First-principles data

Compound; Space group; Case; Theory; Remark; Result; observed
Nb2O5; No. 59; (001) facet; r2SCAN+rVV10; -; ionization energy 9.02 eV; Nb2O5 (phase not stated): ionisation energy = 7.79 eV
Cu29Be3Ge4; No. 8; (001) facet; r²SCAN; -; "adsorption energy of Cl by r2SCAN -1.35 eV; adsorption energy of OH by r2SCAN -1.94 eV; adsorption energy of Cl less that of OH by r2SCAN 0.58 eV"; -
GdMg11Si12O36; No. 25; -; r²SCAN; -; "density 4.42 g/cm³; energy above competing phases 310 meV/atom; cohesive energy 5.80 eV/atom"; -
BaVO2(AsO4); No. 14; -; r²SCAN; -; bulk modulus 65 GPa; -
Ni2IrPt2; No. 194; -; r²SCAN; -; energy of formation -0.05 eV/atom; -
Hf2Ta4Os2Rh5Sb5Te2; No. 5; -; r²SCAN; -; volume 20.8 Å³/atom; -
Ti12(PO4)N12; No. 217; -; r²SCAN; -; energy of formation -1.99 eV/atom; -
Nb4S9; No. 160; -; r2SCAN+D4; -; theoretical band gap 0.00 eV; -
WO3; P6; -; r²SCAN; -; net moment 0.00 μB/atom; -
BaOs2As2; No. 139; -; r²SCAN; -; energy of formation -0.47 eV/atom; -
NaGdTiO4; No. 57; -; r²SCAN; -; "largest atomic moment 6.83 μB; magnetisation 0.00 T; lead of parallel spins over the best other order -3 meV per magnetic atom"; -
half-Heusler MgAgSb; -; -; r2SCAN+rVV10; -; volume 22.7 Å³/atom; MgAgSb (I-4c2): volume = 22.27 Å³/atom (diffraction)
TaWCoBi; No. 63; -; r²SCAN; -; "density 13.69 g/cm³; cohesive energy 5.73 eV/atom; states at Fermi level 0.318 per eV per atom"; -
La2Zr3N6; No. 12; He_i; r²SCAN; -; "binding energy of one added He atom -0.35 eV; volume that one added He atom takes up 1.1 Å³; change of the cell's net moment with one He atom added 0.00 μB"; -
Ag15CuCd8Ge8Se32; P-4; (101) surface; r²SCAN; -; surface energy 0.35 J/m2; -
V2Si2O8(OH)2·H2O; P-1; -; r2SCAN+U+rVV10; -; net moment 0.00 μB/atom; -
BaLaHfTaO4N2; No. 36; -; r2SCAN+rVV10; -; "density 8.31 g/cm³; energy above competing phases 137 meV/atom; cohesive energy 7.13 eV/atom"; -
Y3Zr2Sn3; No. 193; (0001) facet; RPBE; on (0001), C next to Zr, H to Y and Zr; energy of CH4's fragments side by side in RPBE -0.38 eV; -
Y6Al4Zr6N9; P-3m1; -; r²SCAN; -; net moment 0.00 μB/atom; -
ZnIn2SiAs4; No. 82; -; DD-r2SCANH with spin-orbit coupling; -; excess of the least direct gap over the band gap by DD-r2SCANH 0.00 eV; -
TmAl2Ge2; No. 164; -; r²SCAN; 4f moments left out; net moment 0.00 μB/atom; -
Ti4Si2Te; No. 64; -; r²SCAN; -; "density 5.34 g/cm³; energy above competing phases 26 meV/atom; cohesive energy 5.13 eV/atom; states at Fermi level 0.61 per eV per atom"; -
NdCrB4; No. 55; -; r²SCAN; -; volume 10.5 Å³/atom; -
RbKBiNbO6; No. 7; -; r²SCAN; -; "shear modulus 73 GPa; Young's modulus 178 GPa"; -
CsBiO2; No. 15; -; HSE06; -; "theoretical least direct gap 3.43 eV; theoretical band gap with spin-orbit coupling 3.35 eV; density 6.13 g/cm³; energy above competing phases -21 meV/atom"; -
La2Tm3Ru2; No. 15; (10-1) facet; PBEsol; -; surface energy 1.06 J/m2; -
PbCu6MnW8O32; No. 1; -; r2SCAN+U; -; "largest atomic moment 4.19 μB; magnetisation 0.00 T; lead of parallel spins over the best other order -5.3 meV per magnetic atom"; -
InTeI; P21/c; Mg on In's site; the study of a defect (r2SCAN+rVV10, against HSE06's band edges, with one trapped carrier's self-interaction removed); -; "defect's formation energy in mid-gap, under the growth that favours it 0.94 eV; peak of the defect's emission 0.79 eV; defect's classical barrier to capture 0.20 eV"; -
PbO; No. 63; start: r²SCAN; GW (G0W0@r2SCAN); -; theoretical band gap 3.23 eV; PbO (α, P4/nmm): band gap = 1.96 eV (direct)
Ta3SbSe6; No. 182; -; r2SCAN+rVV10; -; volume 22.6 Å³/atom; -
Sc8SbO4(AsO4)7; I-42m; (102) surface; r²SCAN; -; surface energy 1.59 J/m2; -
Cu3Ge2Nb2O12; C2/m; -; r2SCAN+U; -; "largest atomic moment 0.70 μB; magnetisation 0.00 T; lead of parallel spins over the best other order -4 meV per magnetic atom"; -